{"compound": "BaGa2GeS6", "space_group": "P1", "method": "r²SCAN+U ΔSCF, scaled to measurement", "estimated lowest 4f→5d absorption energy of Ce³⁺ [eV]": 3.38}
{"compound": "Ba2SiSe4", "space_group": "P2_1/m", "method": "PBEsol ΔSCF, scaled to measurement", "estimated lowest 4f→5d absorption energy of Ce³⁺ [eV]": 3.20}
{"compound": "Y3Si6N11", "space_group": "P4bm", "method": "r²SCAN+U ΔSCF, scaled to measurement", "estimated lowest 4f→5d absorption energy of Ce³⁺ [eV]": 2.43}
{"compound": "SrH(OH)", "space_group": "P2_1/m", "method": "r²SCAN+U ΔSCF, scaled to measurement", "estimated lowest 4f→5d absorption energy of Ce³⁺ [eV]": 3.00}